First-principles data

compound	symmetry	case	functional	remark	result	experiment
Hf₂ZrNbS₈	P3m1	-1.6% uniaxial strain along [1-100]	r²SCAN+D3(BJ)	-	cell parameter a 3.534 Å; length of lattice vector c 23.46 Å; ρ 5.170 g cm⁻³; average nearest-neighbor distance 2.513 Å; shortest Zr–neighbor distance in the first coordination shell 2.530 Å; distance from Zr to its farthest first-shell neighbor 2.542 Å	-
MnGa₂Al₆	P6̄2m	+2% uniaxial strain along [0001]	DFT (r2SCAN)	-	cell parameter a 7.087 Å; length of lattice vector c 3.223 Å; ρ 4.221 g cm⁻³; average nearest-neighbor distance 2.527 Å; shortest Ga–neighbor distance in the first coordination shell 2.660 Å; distance from Ga to its farthest first-shell neighbor 2.790 Å	-
Nb2Re2S7Te	Pm	-	r²SCAN+D3(BJ)	-	cell parameter a 5.587 Å; unit-cell parameter b 3.236 Å; length of lattice vector c 12.77 Å; ρ 6.547 g cm⁻³; average nearest-neighbor distance 2.425 Å; cell angle beta (conventional cell) 90.16 °	-
V₂MoO₈	Cmm2	+2% biaxial strain in the (010) plane	DFT (r2SCAN)	-	cell parameter a 3.728 Å; unit-cell parameter b 19.00 Å; length of lattice vector c 4.154 Å; ρ 3.678 g cm⁻³; average nearest-neighbor distance 1.735 Å; shortest V–neighbor distance in the first coordination shell 1.596 Å	V2MoO8 (Cmm2): a = 3.62, b = 19.4, c = 4.13 Å (diffraction, on the paper's own axes)
SiSe2	P-3m1	+1.5% biaxial strain in the (0001) plane	HSE06+D3	-	cell parameter a 3.510 Å; length of lattice vector c 6.213 Å; ρ 4.660 g cm⁻³; average nearest-neighbor distance 2.462 Å; shortest Se–neighbor distance in the first coordination shell 2.462 Å; distance from Se to its farthest first-shell neighbor 2.462 Å	unstrained SiSe2 (Ibam): density = 3.65 g/cm³
Ni₃In₂Se₂	R3̄m	+0.5% uniaxial strain along [1-100]	DFT-PBEsol	-	cell parameter a 5.366 Å; length of lattice vector c 14.07 Å; ρ 8.034 g cm⁻³; average nearest-neighbor distance 2.403 Å; shortest Ni–neighbor distance in the first coordination shell 2.270 Å; distance from Ni to its farthest first-shell neighbor 2.270 Å	unstrained Ni3In2Se2 (R-3m): a = 5.43, c = 14.24 Å (295 K, powder XRD)
CrNi₆Sn	P4/mmm	+2% uniaxial strain along [001]	DFT-PBEsol	-	cell parameter a 3.566 Å; length of lattice vector c 7.298 Å; ρ 9.356 g cm⁻³; average nearest-neighbor distance 2.476 Å; shortest Ni–neighbor distance in the first coordination shell 2.461 Å; distance from Ni to its farthest first-shell neighbor 2.645 Å	-
CaLa2Zn6	P6/mmm	-1.5% uniaxial strain along [0001]	DFT (r2SCAN)	-	cell parameter a 7.867 Å; length of lattice vector c 3.742 Å; ρ 5.880 g cm⁻³; average nearest-neighbor distance 2.795 Å; shortest Ca–neighbor distance in the first coordination shell 3.188 Å; distance from Ca to its farthest first-shell neighbor 3.188 Å	-
TiW₂TaC₄	P2/m	-	DFT (r2SCAN)	-	cell parameter a 5.364 Å; unit-cell parameter b 3.098 Å; length of lattice vector c 5.365 Å; ρ 12.73 g cm⁻³; average nearest-neighbor distance 2.184 Å; cell angle beta (conventional cell) 109.4 °	-
Sc₆Ru₄FeCo	P4/mmm	-	DFT-PBEsol	-	cell parameter a 3.148 Å; length of lattice vector c 18.85 Å; ρ 7.011 g cm⁻³; average nearest-neighbor distance 2.714 Å; shortest Ru–neighbor distance in the first coordination shell 2.703 Å; distance from Ru to its farthest first-shell neighbor 3.226 Å	-
LaYO₃ (lanthanum yttrium oxide)	R3̄	-	hybrid DFT (HSE06)	-	cell parameter a 5.966 Å; length of lattice vector c 15.54 Å; ρ 5.737 g cm⁻³; average nearest-neighbor distance 2.276 Å; shortest Y–neighbor distance in the first coordination shell 2.255 Å; distance from Y to its farthest first-shell neighbor 2.332 Å	-
Ag4Si2TeSe5	Cm	-	DFT (r2SCAN)	-	cell parameter a 7.478 Å; unit-cell parameter b 12.22 Å; length of lattice vector c 7.474 Å; ρ 5.439 g cm⁻³; average nearest-neighbor distance 2.416 Å; cell angle beta (conventional cell) 115.4 °	-
L10 MnGa	P4/mmm	+2% uniaxial strain along [110]	DFT-PBEsol	not the ground state	cell parameter a 2.780 Å; length of lattice vector c 3.301 Å; ρ 8.122 g cm⁻³; average nearest-neighbor distance 2.537 Å; shortest Mn–neighbor distance in the first coordination shell 2.537 Å; distance from Mn to its farthest first-shell neighbor 2.780 Å	-
MgAg2SiTe4	I-42m	-1% uniaxial strain along [110]	hybrid DFT (HSE06)	-	cell parameter a 6.255 Å; length of lattice vector c 12.78 Å; ρ 5.173 g cm⁻³; average nearest-neighbor distance 2.629 Å; shortest Ag–neighbor distance in the first coordination shell 2.782 Å; distance from Ag to its farthest first-shell neighbor 2.786 Å	-
COS (carbonyl sulfide)	R3m	-	r²SCAN+D3(BJ)	doubtful	cell parameter a 6.084 Å	a = 6.21, c = 5.87 Å (F0_2, below 135 K)
NbFe₂Pd₈	C2/m	-	DFT-PBEsol	-	cell parameter a 13.81 Å; unit-cell parameter b 3.884 Å; length of lattice vector c 6.109 Å; ρ 11.15 g cm⁻³; average nearest-neighbor distance 2.656 Å; cell angle beta (conventional cell) 106.3 °	-
Ni₂Mo₃O₈	P6₃mc	-2% biaxial strain in the (0001) plane	DFT (r2SCAN)	doubtful: this method may have relaxed the cell to another structure than the given one	cell parameter a 5.640 Å; length of lattice vector c 10.34 Å; ρ 6.220 g cm⁻³; average nearest-neighbor distance 1.940 Å; shortest O–neighbor distance in the first coordination shell 1.842 Å; distance from O to its farthest first-shell neighbor 2.146 Å	unstrained Ni2Mo3O8 (P63mc): a = 5.747, c = 9.863 Å (15 K, neutron powder diffraction)
Ba₃Ta₂CrO₉	C2/m	-	PBE+U	-	cell parameter a 10.07 Å; unit-cell parameter b 5.912 Å; length of lattice vector c 7.225 Å; cell angle beta (conventional cell) 91.90 °	-
Pb₃SnHf₂O₉	P4/mmm	at 1.5 GPa	DFT (r2SCAN)	-	cell parameter a 4.102 Å; length of lattice vector c 12.24 Å; ρ 10.00 g cm⁻³; average nearest-neighbor distance 2.210 Å; ⟨d⟩ from the Hf site to its 6 NNs 2.051 Å	-
Hf3Cr2In3	Immm	spins alternating (010) planes	DFT-PBEsol	-	cell parameter a 4.292 Å; unit-cell parameter b 4.302 Å; length of lattice vector c 16.28 Å; ρ 10.87 g cm⁻³; average nearest-neighbor distance 2.832 Å	-
SrNiCuAu	Pm	+1% biaxial strain in the (100) plane	DFT (r2SCAN)	-	cell parameter a 5.701 Å; unit-cell parameter b 4.321 Å; length of lattice vector c 7.302 Å; ρ 7.997 g cm⁻³; average nearest-neighbor distance 2.579 Å; shortest Au–neighbor distance in the first coordination shell 2.490 Å	-
In2Al2SeS3	Cm	Cm order with 40% unlike pairs	DFT (r2SCAN)	-	cell parameter a 10.79 Å; unit-cell parameter b 5.815 Å; length of lattice vector c 6.822 Å; ρ 3.569 g cm⁻³; average nearest-neighbor distance 2.392 Å	-
1T-hafnium diselenide	P3̄m1	-1.5% uniaxial strain along [0001]	HSE06+D3	-	cell parameter a 3.738 Å; length of lattice vector c 6.237 Å; ρ 7.403 g cm⁻³; average nearest-neighbor distance 2.659 Å; shortest Se–neighbor distance in the first coordination shell 2.659 Å; distance from Se to its farthest first-shell neighbor 2.659 Å	unstrained HfSe2 (P-3m1): a = 3.747 Å, density = 7.46 g/cm³
Mn₂Ru₅RhGa₄	Cm	+3% biaxial strain in the (010) plane	DFT-PBEsol	not the ground state	cell parameter a 8.651 Å; unit-cell parameter b 5.824 Å; length of lattice vector c 6.820 Å; ρ 10.16 g cm⁻³; average nearest-neighbor distance 2.564 Å; shortest Ru–neighbor distance in the first coordination shell 2.539 Å	-
GaAl2P3	Cc	+1% uniaxial strain along [100]	hybrid DFT (HSE06)	-	cell parameter a 6.764 Å; unit-cell parameter b 11.56 Å; length of lattice vector c 6.702 Å; ρ 2.919 g cm⁻³; average nearest-neighbor distance 2.368 Å; shortest Al–neighbor distance in the first coordination shell 2.367 Å	-
Cl (chlorine)	Cmce	-	r²SCAN+D3(BJ)	-	cell parameter a 6.298 Å; unit-cell parameter b 4.066 Å; length of lattice vector c 8.172 Å; ρ 2.250 g cm⁻³; average nearest-neighbor distance 2.000 Å	a = 6.223, b = 4.456, c = 8.178 Å (100 K, diffraction, on the paper's own axes), density = 2.038 g/cm³ (solid, 172.17 K, solid at melting point)
C₃H₃BrO₂	Cmc2₁	at 2 GPa	HSE06+D3	-	cell parameter a 6.001 Å; unit-cell parameter b 10.30 Å; length of lattice vector c 6.339 Å; ρ 2.559 g cm⁻³; average nearest-neighbor distance 1.205 Å; shortest H–neighbor distance in the first coordination shell 1.012 Å	C3H3BrO2 (Cmc21): a = 6.503, b = 10.85, c = 6.429 Å (291 K, diffraction, on the paper's own axes)
AuSn₄InSb₄	P2	-	DFT-PBEsol	-	cell parameter a 6.589 Å; unit-cell parameter b 6.529 Å; length of lattice vector c 6.639 Å; ρ 7.998 g cm⁻³; average nearest-neighbor distance 2.920 Å; cell angle beta (conventional cell) 112.2 °	-
H₃PO₄ (phosphoric acid)	Cm	at 2 GPa	HSE06+D3	-	cell parameter a 5.607 Å; unit-cell parameter b 6.267 Å; length of lattice vector c 4.475 Å; ρ 2.372 g cm⁻³; average nearest-neighbor distance 1.105 Å; shortest H–neighbor distance in the first coordination shell 0.972 Å	H3PO4 (phase not stated) at ambient pressure: density = 2.064 g/cm³ (78 K, gas volumetry)
PtGe₃Ni₂Si₃	Amm2	at 8 GPa	DFT (r2SCAN)	-	cell parameter a 3.704 Å; unit-cell parameter b 10.41 Å; length of lattice vector c 6.519 Å; ρ 8.123 g cm⁻³; average nearest-neighbor distance 2.410 Å; shortest Ni–neighbor distance in the first coordination shell 2.366 Å	-
NbWMoS₆	P3m1	-	r²SCAN+rVV10	-	cell parameter a 3.228 Å; length of lattice vector c 18.36 Å; ρ 5.660 g cm⁻³; average nearest-neighbor distance 2.428 Å	-
TiMo₃SSe₇	Cm	at 2 GPa	r²SCAN+D3(BJ)	-	cell parameter a 25.50 Å; unit-cell parameter b 3.296 Å; length of lattice vector c 5.745 Å; ρ 6.499 g cm⁻³; average nearest-neighbor distance 2.486 Å; shortest Se–neighbor distance in the first coordination shell 2.515 Å	-